Calculated properties

elpasolite Cs2KCrF6 was studied in PBE+U, where its lattice constant a equals 9.179 Å. Measurements on it find a = 9.004 Å (diffraction).